Calculated properties

r²SCAN gives Cs2TlIrF6 [Fm-3m] a mass density of 6.44 g cm⁻³, an energy above the convex hull of competing phases of 22 meV atom⁻¹ and a cohesive energy E_c of 3.89 eV atom⁻¹.
r²SCAN gives TlCrGeS4 [P2/m] an effective mass of electrons of 0.48 m₀.
r2SCAN+rVV10 predicts that Cs3RbAgI3 [R-3m] (no spin) has a formation energy of -1.28 eV atom⁻¹.
rev-vdW-DF2 gives Hg3SiF6 [C2/m] a computed energy gap of 2.05 eV.
r2SCAN, harmonic gives NaLaO2 [R-3m] (element: Na) a r2SCAN rms vibrational amplitude of Na per Cartesian direction at 298 K of 0.160 Å.
r²SCAN gives Ba2SeO5 [I4mm] a net magnetic moment μ of 0.00 Bohr magnetons per atom.
r²SCAN gives LiTlO2 [R-3m] a computed energy gap of 1.21 eV.
r2SCAN, for the best-conducting or the mean polarisation gives ordered Na0.5Li2.5Sn [R3m] (remark: above a zero of ε1 at 1.11 eV that is too damped to count) an E_pl of the lowest plasmon mode (best-conducting or average polarization) of 11.72 eV.
a learned potential, quasi-harmonic to first order, on a structure that the potential relaxed and DFT didn't predicts that Li3FeO4 [Cmmm] has an α_L (directional avg., 300 K, ML potential) of 20.3 10⁻⁶/K, a Grüneisen parameter γ at 300 K (MLIP) of 1.67, a thermal pressure coefficient αK_T at 300 K (MLIP) of 6.31 MPa/K, an α_a(300 K) from a machine-learned interatomic potential of 29.0 10⁻⁶/K, a b-axis CTE at 300 K (ML potential) of 16.6 10⁻⁶/K and a thermal expansion coefficient along the c axis at 300 K from a machine-learned potential of 15.3 10⁻⁶/K.
r²SCAN gives TaRh2Zn [Fm-3m] a mass density of 12.87 g cm⁻³, a cohesive energy E_c of 5.68 eV atom⁻¹ and a density of states at the Fermi level of 0.668 per eV per atom.
r2SCAN+D4 predicts that As2SO6 [C2] has a formation energy of -1.30 eV atom⁻¹. Experimentally, As2SO6 (phase not stated) has a formation enthalpy of -1194.3 kJ/mol (298.15 K).
r2SCAN+rVV10 gives TlRu3Te3 [P6_3/m] a formation energy of -0.07 eV atom⁻¹.
r2SCAN+rVV10 predicts that BaSeS [C2] has a mass density of 4.41 g cm⁻³ and a cohesive energy E_c of 4.31 eV atom⁻¹.
linear response in PBEsol predicts that Ag5GaO2 [P-3m1] has a λ of 0.14.
r²SCAN gives ZnTe [F-43m] a mass density of 5.61 g cm⁻³, an energy above the convex hull of competing phases of -402 meV atom⁻¹ and a cohesive energy E_c of 2.44 eV atom⁻¹. Experiment gives it a density of 5.641 g/cm³ (sphalerite type, 298 K, X-ray diffraction) and a cohesive energy of 107 kcal/mol, or 2.32 eV per atom.
an optimally tuned hybrid (PBE-based) gives Bi2AuGeSe5 [P2/m] an optimally tuned α_SR of 20.9 % and a Wannier spread Ω of the orbital used for tuning of 4.34 Å².
r²SCAN gives Ra2Pd2Cd [Immm] a room-temperature resistivity of 61.1 μΩ·cm.
r²SCAN predicts that SrCaPt [Pnma] has a width of the spectral range with hyperbolic behavior of 0.00 eV, a chroma of 27, a lightness L* of 81, an a* (redness/greenness) of -6, a CIE 1976 colour parameter b* of 26 and a smallest eigenvalue of the plasma frequency tensor of 2.43 eV.
r2SCAN+rVV10 predicts that Cs2CuVS4 [Fddd] has a volume per atom of 28.6 Å³ per atom.
r2SCAN, of the electrons alone, at long wavelengths gives GeF2 [P2_12_12_1] an index of refraction (n) of 1.703 and a refractive index anisotropy (Δn) of 0.047.
r2SCAN+D4 gives Hg2RhSeF5 [Cm] a volume per atom of 16.9 Å³ per atom.
DD-r2SCANH with spin-orbit coupling gives CaAg2Cl4 [Cmmm] a computed energy gap of 4.21 eV.
r2SCAN+rVV10 with independent particles and HSE06's gap predicts that monoclinic NaSbS2 [C2/c] (gap: HSE06, wavelength: 589, thickness: 500) has a difference in optical absorption threshold between polarizations of 0.71 eV, an absorption coefficient at 589 nm of 4.37 per μm, a theoretical maximum solar cell efficiency for a film 500 nm thick of 23.3 % and a high-frequency dielectric constant ε_∞ in the independent-particle approximation of 7.80.
r2SCAN+rVV10 predicts that ordered Ba0.5Ca0.5TiO3 [Amm2] (no spin) has a mass density of 4.93 g cm⁻³ and a cohesive energy E_c of 6.60 eV atom⁻¹.
HSE predicts that NaInSi2O6 pyroxene has a net magnetic moment μ of 0.00 Bohr magnetons per atom.
PBEsol, at 300 K with vibrations gives Hf5GaSn3 [P6_3/mcm] a finite-temperature volume V at 300 K (DFT-PBEsol, vibrations included) of 20.37 Å³ per atom.
r2SCAN+rVV10 gives CaYAlO4 [I4mm] a volume per atom of 11.1 Å³ per atom.
r²SCAN predicts that Ag2PdO2 [Immm] has a volume per atom of 13.6 Å³ per atom. In the lab, it shows a volume of 13.56 Å³/atom (diffraction).
derived from G0W0 from r2SCAN predicts that Ca3SnH2 [Cmcm] has a computed E_g^QP (G₀W₀) of 0.88 eV.
r²SCAN predicts that CsNb(PO4)2 [C2/m] has a high-frequency dielectric constant ε_∞ of 2.98, a minimum optical vibrational frequency of 36 cm^-1, a maximum zone-center phonon frequency with LO-TO splitting of 1282 cm^-1, a maximum principal refractive index n_max of 1.77 and a maximum principal value of the niobium Born effective charge tensor of 7.72 e.
r2SCAN+rVV10 predicts that KCu4As2 [R-3m] has a formation energy of -0.22 eV atom⁻¹.
r²SCAN predicts that Os2O3Cl2 [Pmmm] has a highest magnetic moment on any atom of 0.35 μB, a saturation magnetic polarisation J_s of 0.00 T, an abs(P(E_F)) of 0.0 % and an energetic preference for ferromagnetism over the lowest-lying alternative ordering of -27 meV per magnetic atom.